Simulation summary

rock-salt HfN (Fm-3m), +5.4% shear strain between [110] and [001] by LAK => N(E) within ~0.2 eV of E_F 0.287 states/eV per atom, Fermi-surface average of v_F 11.08 10⁵ m/s, shear stress 6.481 GPa
Au2AgAl (P4/mmm), on the lattice of Au2AgZn by DFT (PBEsol) => resistivity–mean free path product in the basal plane 9.766 10⁻¹⁶ Ω m², (ρλ)_c 10.63 10⁻¹⁶ Ω m²
SrAgZnGa (R3m) by HSE06 hybrid DFT => lowest q = 0 optical phonon frequency ν_opt (minus sign if imaginary) 52.57 1/cm
Sr4SbPBr2 (I-4m2) by r2SCAN meta-GGA => harmonic mean of the directional hole effective masses 0.633 mₑ, highest zone-center phonon frequency of the computed cell 254.6 1/cm, ΔH_mix relative to Sr2SbBr (I41/amd) and Sr2PBr (I41/amd) 12.91 meV per atom
Sr2RuHgO6 (C2/m) by WC => theoretical bandgap 0.0 eV
Cd3Hg3Se2Te2S2 (Cm) by DFT-LDA (remark: doubtful: it includes the strain energy of another functional's geometry) => formation enthalpy -0.3 eV/atom
SmOsGe3 (I4mm) by PET-OMat-S (machine-learned potential) => VRH shear modulus G 39.18 GPa, Young's modulus E in the Hill approximation 104.0 GPa, elastic stiffness c11 147.0 GPa, elastic stiffness c12 74.06 GPa, elastic stiffness c13 74.95 GPa, elastic stiffness c33 166.8 GPa
Hf3Si2 (P4/mbm), -1% biaxial strain in the (110) plane by r2SCAN meta-GGA => a-axis lattice constant 6.988 angstrom, c-axis length 3.625 angstrom, crystal density 11.10 g/cm³, average nearest-neighbor distance 2.609 angstrom, shortest center-to-vertex distance in the Hf coordination polyhedron 2.691 angstrom, distance from hafnium to the furthest atom in its first coordination sphere 2.783 angstrom [experiment: unstrained Hf3Si2 (P4/mbm): a = 6.988, c = 3.675 Å (X-ray diffraction); unstrained Hf3Si2 (U3Si2 type, P4/mbm): density 10.92 g/cm³]
LaYTl2Te2S2 (P2/m) by DFT-LDA => harmonic mean of the directional hole effective masses 0.250 mₑ
Bi2O2Te (I4/mmm), -1.6% biaxial strain in the (110) plane by DFT (PBEsol) => lowest q = 0 optical phonon frequency ν_opt (minus sign if imaginary) 54.27 1/cm
MgLa2GeO6 (R-3), +1% uniaxial strain along [11-20] by PBEsol+D3(BJ) (remark: doubtful: the cells may differ in a second way, such as a distortion that only some of them made, so their differences needn't come from the stated change) => energy difference ΔE with respect to the unstrained lattice 0.036 meV per atom
Zn2Cd2Se2TeS (P1) by AM05 => theoretical smallest valence-to-conduction band gap at the same k-point 0.872 eV
Ge5S2Te3 (Cm) by PBEsol+SOC (remark: doubtful: it includes the strain energy of another functional's geometry) => formation enthalpy -0.1 eV/atom
In2MnMgF6 (Fm-3m) by OFR2 => conduction-band effective mass 0.41 mₑ
Cs2AlF5 (P4/mmm) by DFT (PBEsol) => elastic stiffness c13 18.29 GPa, elastic stiffness c33 78.71 GPa, elastic stiffness c44 16.13 GPa, Poisson's ratio (Voigt–Reuss–Hill average) 0.261, longitudinal sound velocity v_l (polycrystalline) 3.500 km s⁻¹, v_t (polycrystal) 1.990 km s⁻¹
MoAu2 (Fd-3m) by EAM (force field) (remark: doubtful: the cell is unstable against strain in DFT) => VRH shear modulus G 70.60 GPa, Young's modulus E in the Hill approximation 193.1 GPa, elastic stiffness c11 317.7 GPa, elastic stiffness c12 205.6 GPa, elastic stiffness c44 82.39 GPa, Poisson's ratio (Voigt–Reuss–Hill average) 0.367
MgHg3S2Te2 (R3m) by vdW-DF2 => volume 34 Å^3/atom
Ba3Lu2O7 (I4/mmm), +2% biaxial strain in the (110) plane by DFT-LDA => N(E) within ~0.4 eV of E_F 1.000 states/eV per atom
MoNiAl2 (Fm-3m), +2% biaxial strain in the (001) plane by DFT (PBEsol) (remark: doubtful) => energy difference ΔE with respect to the unstrained lattice 7.064 meV per atom
Mg6TiO8 (Fm-3m), +1.5% uniaxial strain along [001], other dimensions held by HSE06+BSE => electron–hole binding energy of the lowest direct excitonic state 1.873 eV, photon energy of the first optically allowed exciton resonance 3.833 eV, BSE refractive index at 589 nm 1.902
La2Ni2GaAs (P-6m2) by r2SCAN meta-GGA => e-ph resistivity at room temperature (I ∥ ab) 57.51 uOhm cm, c-axis electron-phonon resistivity at room temperature 184.4 uOhm cm, λ_ep 0.723, conduction-electron mean free path at room temperature 2.507 nm
CaRhGeSi2 (I4mm), on the lattice of SrRhGeSi2 by HSEsol => theoretical bandgap 0.0 eV
Cs3RbS2 (P-4m2) by WC => theoretical smallest valence-to-conduction band gap at the same k-point 1.973 eV
chalcopyrite CdSiAs2, -1% biaxial strain in the (100) plane by mBEEF => energy difference ΔE with respect to the unstrained lattice 1.808 meV per atom, direction-averaged in-plane stress σ_ip (positive for tension) -1.067 GPa